Compound, Symmetry, Case, Functional, Remark, Result, measured
rock-salt SrTe, -, +1.2% biaxial strain parallel to (111), HSE06@PBE, -, theoretical E_gap 2.35 eV, unstrained SrTe (Fm-3m): smallest direct gap = 3.6 eV (optical spectroscopy)
CaCu5-type SrCu₅, -, -, GGA-PBEsol, -, cell length a 5.193 Å; length of lattice vector c 3.957 Å; D_calc 7.284 g cm⁻³; mean nearest-neighbour distance 2.568 Å, "a = 5.261, c = 4.058 Å (diffraction)"
tetragonal TaNbN, P4/nmm, -, GGA-PBEsol, -, room-temperature resistivity 25.7 μΩ cm, -
tetragonal Mo₂IrCu, P4mm, -, r²SCAN, -, theoretical E_gap 0.00 eV, -
NaCl-type BaSe, -, -, PBE+D3(BJ), -, theoretical E_gap 1.97 eV, band gap = 3.7 eV
zinc-blende BP, F-43m, -0.75% biaxial strain parallel to (110), GFN1-xTB (tight binding), -, theoretical min. direct gap 3.107 eV, "BP (F-43m): smallest direct gap = 4.25 eV (film, photo- and electroreflectance)"
CrB-type NbB, Cmcm, -, GGA-PBE, -, volume 11.5 Å³/atom, volume = 11.39 Å³/atom (diffraction)
tetragonal ordered Sn₀.₅Ge₀.₅O₂, I-4m2, -4.5% biaxial strain parallel to (100), GGA-PBEsol, -, length of lattice vector c 9.268 Å; D_calc 6.175 g cm⁻³; mean nearest-neighbour distance 1.883 Å; smallest first-neighbour distance of germanium 1.820 Å; distance from Ge to its farthest first-shell neighbor 2.012 Å; strain along the (100) plane normal 3.196 %, -
antifluorite Rb2S, Fm-3m, -, rSCAN, -, volume 39.0 Å³/atom, volume = 37.31 Å³/atom (diffraction)
cubic B₄P₃N, P-43m, -, GGA-PBE, -, signed birefringence (n_ε − n_ω) 0.000, -
ZnSe, -, uniaxial strain ∥ [111]: -1%, GGA-PBE, -, total energy per atom referenced to zero strain 0.641 meV per atom; applied uniaxial stress (σ > 0 for tension) -0.806 GPa, -
rutile-type OsO₂, -, under 5 GPa, GGA-PBEsol, -, mean density of states in a window of roughly ±0.2 eV centred on E_F 0.456 states/eV per atom; Drude plasma energy ħω_p averaged over directions 3.519 eV; unscreened plasma energy in the basal plane 3.565 eV; Drude plasma frequency for light polarized along c 3.424 eV; orientation-averaged ρλ product 15.09 10⁻¹⁶ Ω m²; ρ_0λ within the basal plane 14.71 10⁻¹⁶ Ω m², -
hexagonal LiBC, P6₃/mmc, uniaxial strain ∥ [1-100]: +0.5%, GGA-PBEsol, -, bulk modulus 154 GPa, -
trigonal ScInGaN₃, P3m1, -, PET-MAD-S 1.6 (machine-learned potential), -, "lowest zone-centre optic mode frequency (negative when imaginary) 104.8 cm⁻¹; κ_l,avg (300 K) 5.511 W/(m K); 300 K lattice thermal conductivity (LTC) transverse to the c axis 5.589 W/(m K); c-axis lattice thermal conductivity at 300 K 5.354 W/(m K); average κ_L at 300 K (isotopically pure) 5.520 W/(m K)", -
ferroelectric LiNbO₃, -, under 8 GPa, PET-OMAD-S (machine-learned potential), without LO-TO splitting, top zone-centre optical mode 890 cm⁻¹, "LiNbO3 (R-3) at ambient pressure: highest zone-centre phonon = 738 cm⁻¹ (powder, Raman scattering)"
tetragonal Ga₂AlSbAs₂, I-4m2, -, PET-OMat-S (machine-learned potential), -, "lowest zone-centre optic mode frequency (negative when imaginary) 59.67 cm⁻¹; κ_l,avg (300 K) 20.73 W/(m K); 300 K lattice thermal conductivity (LTC) transverse to the c axis 23.25 W/(m K); average κ_L at 300 K (isotopically pure) 21.00 W/(m K)", -